compound; symmetry; case; theory; remark; result; measured
C4 Ta2 W1 Zr1; Cmmm, no. 65; +1% biaxial strain in the (010) plane; r²SCAN; -; theoretical band gap 0.00 eV; -
CsCl-type HfRu; -; -; GGA-PBE; doubtful; volume per atom 17.0 Å3/atom; volume 16.77 Å³/atom (diffraction)
L12 PtCu₃; -; -; GGA-PBEsol; -; "ρ 12.96 g/cm3; mean nearest-neighbour distance 2.595 angstrom; a 3.670 angstrom; average distance from the Cu site to its 12 nearest neighbors 2.595 angstrom"; a = 3.68 Å (cP4)
Hf1 N5 V4; I4/mmm, no. 139; at 3 GPa; GGA-PBE; -; average DOS within approximately ±0.2 eV of the Fermi level 0.713 states/eV per atom; -
B2 Cr1 Zr2; P4/mbm, no. 127; -; PET-OMat-S (machine-learned potential); not the ground state; bulk modulus 171 GPa; -
C7 Ta5 Zr2; C2/m, no. 12; -0.8% uniaxial strain along [001]; MACE-MPA-0 (machine-learned potential); -; "energy difference ΔE with respect to the unstrained lattice 1.365 meV atom⁻¹; uniaxial stress (+ tensile, − compressive) -4.727 GPa"; -
Ge1 Sc2 Te4; Cccm, no. 66; -; PET-OMAD-S (machine-learned potential); -; "arithmetic mean of the Voigt and Reuss shear moduli 29.00 GPa; isotropic Young's modulus in the Voigt–Reuss–Hill (VRH) scheme 72.33 GPa; maximum zone-centre phonon frequency ω_max of the modelled cell 240.7 cm-1; E − E(I-4m2 ordering) 14.42 meV atom⁻¹"; -
ordered Cd₀.₅Zn₀.₅S₀.₅Se₀.₅; P3m1, no. 156; -1% biaxial strain in the (0001) plane; GGA-PBE; -; average electron effective mass 0.11 m_0; -
Fe5Pt3Ni4; Pm; +2.4% biaxial strain in the (001) plane; r²SCAN; -; magnetization M 1.61 μ_B/atom; -
Ge1 N4 Si2; Pm, no. 6; +3% uniaxial strain along [100]; GGA-PBEsol; doubtful; energy difference ΔE with respect to the unstrained lattice 8.128 meV atom⁻¹; -
L12 PdCu₃; -; -; r²SCAN; without LO-TO splitting; highest-frequency Γ mode without LO–TO splitting 242 cm-1; -
Al3 N7 Sc4; C2/m, no. 12; -; GGA-PBEsol; -; average electron effective mass 0.33 m_0; -
Al3CoN; R3m; -; PET-OMat-S (machine-learned potential); -; ΔE_f -0.16 eV atom⁻¹; -
Ag2 Au1 Sn1; F-43m, no. 216; on the lattice of Li2AuSn; r²SCAN; -; "average DOS within approximately ±0.2 eV of the Fermi level 0.220 states/eV per atom; Fermi-surface average of v_F 11.56 10⁵ m/s"; -
Ba2 O6 Sn1 Ti1; P4/mmm, no. 123; +3% biaxial strain in the (110) plane, other dimensions held; PET-OMAD-S (machine-learned potential); -; "energy difference ΔE with respect to the unstrained lattice 25.57 meV atom⁻¹; average in-plane normal stress (+ tensile, − compressive) 9.478 GPa"; -
Ba2 Ir1 O6 Ta1; P4/mmm, no. 123; +3% biaxial strain in the (001) plane; DFT-LDA; -; volume per atom 13.6 Å3/atom; -